Calculated properties

* Ga1 In1 O4 Zn1 (R3m), barium incorporated on the zinc sublattice (Ba(Zn)), in the growth limit that most favours this defect: r²SCAN with HSE06 band edges defect formation energy of the 0 charge state for E_F at the valence band edge 2.54 eV
* Au1 Co1 Y2 (P4/mmm): DFT-r2SCAN cobalt electric field gradient (V_zz) 1.38 ×10²¹ V/m², magnitude of the Co quadrupole coupling constant 14.0 MHz, highest-frequency Co NQR line 3.01 MHz
* PtCu2Au (Pmmm): DFT-r2SCAN platinum electric field gradient (V_zz) 7.38 ×10²¹ V/m², asymmetry parameter η of the Pt EFG tensor 0.99
* As1 Fe1 Mn1 Ru1 (F4̄3m): r²SCAN with spin–orbit coupling m_orb(Mn) for M ∥ [1 1̄ 1] 0.023 Bohr magnetons, m_orb(Fe) for M ∥ [1 1̄ 1] 0.022 Bohr magnetons, m_orb(As) for M ∥ [1 1̄ 1] -0.002 Bohr magnetons, m_orb(Mn) for M ∥ [110] 0.023 Bohr magnetons, m_orb(Fe) for M ∥ [110] 0.029 Bohr magnetons, m_orb(As) for M ∥ [110] 0.001 Bohr magnetons
* Co2NiPd6 (C2/m): r²SCAN with spin–orbit coupling Co orbital moment for magnetization along [−0.55 0 1] 0.099 Bohr magnetons, Ni orbital moment for magnetization along [−0.55 0 1] 0.072 Bohr magnetons
* orthorhombic-I ZrO₂ (Pbca), conduction-band electrons: HSE06 with spin–orbit coupling peak thermoelectric power factor per relaxation time at 600 K 19 ×10¹⁰ W/(m K² s), peak thermoelectric power factor per relaxation time at 900 K 27 ×10¹⁰ W/(m K² s)
* Ca3 Hg2 (P4/mbm): DFT-r2SCAN mercury electric field gradient (V_zz) -6.93 ×10²¹ V/m², asymmetry parameter η of the Hg EFG tensor 0.25, magnitude of the Hg quadrupole coupling constant 64.8 MHz, highest-frequency Hg NQR line 32.7 MHz
* S4 Sb1 Tl3 (P1̄), conduction-band electrons: HSE06 with spin–orbit coupling peak thermoelectric power factor per relaxation time at 300 K for a thermopower magnitude of 100 μV/K or more 4.8 ×10¹⁰ W/(m K² s)
* Co12 Mn5 Y2 (R3̄m): r²SCAN with spin–orbit coupling magneto-crystalline anisotropy energy density K_MCA 0.64 MJ/m³, E_MCA 0.060 meV per magnetic atom, μ₀H_a 0.98 T, magnetic hardness parameter κ 0.55, theoretical maximum energy product 537 kJ/m³
* CrZn2Al8 (C2/m): DFT-r2SCAN T_C 400 K, mean-field estimate of the ordering temperature 534 K, Curie–Weiss θ 534 K, energy span of the magnon dispersion 196 meV
* monoclinic perovskite BiMnO₃ (C2/c): B3LYP calculated band gap 2.56 eV; vs measured: band gap 0.9 eV (monoclinic distorted perovskite, powder, soft X-ray emission and absorption)
* RbPbPS4 (P212121), at 300 K: r²SCAN+rVV10 a-axis κ_ph within one 100 nm crystallite 0.33 W m-1 K-1, κ_L ∥ b (within one 100 nm grain) 0.56 W m-1 K-1, lattice thermal conductivity κ_L of an individual 100 nm crystallite along the c axis 0.24 W m-1 K-1